Crystal  Symmetry  Case  Method  Remark  Result  observed
Si5C4Ge  Cm  neutral Cu interstitial, 30-atom cell  DFT (r2SCAN)  -  largest shift of a host atom 0.460 Å  -
titanium orthosilicate(010)  Cmmm  film thickness 6.4 Å  DFT (PBE)  -  surface energy 0.65 J/m²  -
HgZnSeTe(11-20)  R3m  film thickness 8.8 Å  DFT (PBE)  -  surface energy 0.06 J/m²  -
K2TaBiO6  Fm-3m  F substituting for O, 1 in 18  DFT (PBE)  doubtful  substitution energy -2.01 eV  -
SnGeBiSb3Se8  -  free-standing 2D crystal  DFT-LDA  -  energy of mixing from SnGeBi4Se8 and SnGeSb4Se8 as such sheets 2.032 meV/atom  -
Zr2CN  P4/mmm  -  DFT (PBE)  -  density of states within about 0.4 eV of the Fermi level 0.263 states/eV per atom  -
TaC  P63/mmc  -  PET-MAD-S 1.6 (machine-learned potential)  -  volume 13.0 Å³ per atom  TaC (Fm-3m): volume 11.04 Å³/atom (diffraction)
CrRu2Si  Fm-3m  (110) surface, 4.1 Å film  DFT (PBEsol)  not the ground state; doubtful  density of states within about 0.2 eV of the Fermi level 0.739 states/eV per atom  -
cubic aluminum arsenide(110)  -  film thickness 6.1 Å  DFT (PBEsol)  -  calculated smallest direct gap 0.524 eV  bulk AlAs (F-43m): smallest direct gap 3.0 eV (298 K)
bismuth antimonide(11-20)  R3m  film thickness 8.9 Å  DFT (PBE)  -  calculated smallest direct gap 0.373 eV  -
rock-salt barium selenide(110)  Fm-3m  film thickness 18.9 Å  DFT (r2SCAN)  -  calculated band gap 2.00 eV  bulk BaSe (Fm-3m): band gap 3.6 eV
Ca2NCl  R-3m  -  DFT (r2SCAN)  -  calculated widest gap near the Fermi level 2.712 eV; calculated gap between filled and empty levels 2.712 eV  -
Mg4CdHgZn2S8  Cm  -  PET-MAD-S 1.6 (machine-learned potential)  -  formation energy -1.21 eV per atom  -
B1 strontium telluride(110)  -  film thickness 11.7 Å  DFT (PBEsol)  -  surface energy 0.65 J/m²  -
SnSi5Ge6  P3m1  substitutional indium on the tin site, on 1 of 4 sublattice sites  r²SCAN+rVV10  doubtful: it includes the strain energy of another functional's geometry  substitution energy -0.08 eV  -
MnZnTe2(001)  Pnnm  film thickness 4.2 Å  DFT (PBE)  -  density of states within about 0.4 eV of the Fermi level 0.278 states/eV per atom; spin polarisation near the Fermi level 10.89 %; largest spin moment on one atom 4.369 μB  -
Sc2GeHfO7(010)  Cm  film thickness 8.8 Å  BLYP  -  electron affinity 2.70 eV  -
KNaSe(110)  F-43m  film thickness 10.3 Å  HSE06@PBE  -  calculated smallest direct gap 2.812 eV  -
Sc4InN5  Immm  neutral nitrogen-site vacancy (site 2 of 3), pure-element reservoirs, 30-atom supercell  DFT (PBE)  -  formation energy 2.20 eV  -
Al2Ga2TeSeS2  -  free-standing 2D crystal  DFT (PBEsol)  -  mean in-plane Young's modulus of the sheet 69.00 N/m; energy of mixing from Ga4TeSeS2 and Al4TeSeS2 as such sheets -20.18 meV/atom  -
copper indium telluride(11-20)  P3m1  film thickness 8.8 Å  hybrid DFT (HSE06)  -  ionization energy 5.10 eV  -
germanium selenide  -  free-standing 2D crystal  optB86b-vdW  -  ionization energy 4.36 eV  -
WCrS4  P-6m2  -  rVV10  -  lattice constant a 3.156 Å; lattice constant c 12.32 Å  -
Pb3ZrTi2O9  Pm  -  HSEsol  -  calculated widest gap near the Fermi level 3.251 eV; calculated gap between filled and empty levels 3.251 eV  -
iridium oxide(110)  Pa-3  film thickness 5.2 Å  DFT (PBEsol)  doubtful: the cells may differ in a second way, such as a distortion that only some of them made, so their differences needn't come from the stated change  work function 5.50 eV  -
Zr2TaC3  P-3m1  -  DFT (PBEsol)  -  volume 12.1 Å³ per atom  -
B20 MnSi  P213  (001) surface, 8.9 Å film  DFT (PBEsol)  -  calculated band gap 0.00 eV  bulk MnSi (P213): band gap 0 eV (a metal, no gap)
Ga2InP2As  Imm2  -  DFT (r2SCAN)  -  volume 22.7 Å³ per atom  -
RuRh2Co2  I4/mmm  -  DFT (PBEsol)  -  lattice constant a 2.636 Å; lattice constant c 17.79 Å; density 11.41 g/cm³; mean distance to the nearest neighbour 2.530 Å; shortest distance between two atoms 2.407 Å  -
HfZr5Au2Ag(100)  Fmm2  film thickness 6.9 Å  DFT (r2SCAN)  -  mean distance to the nearest neighbour 2.857 Å; distance between the film's outermost nuclei 4.761 Å; shortest distance between two atoms 2.738 Å  -
SiGe(110)  Imm2  10.3 Å layer with hydrogen surface passivation  DFT (PBE)  -  ionization energy 4.52 eV  -
gamma-tin nitride  -  neutral tin-site vacancy (6-fold site), in the tin-rich limit, using a cell of 28 atoms  DFT (r2SCAN)  -  formation energy 7.58 eV  -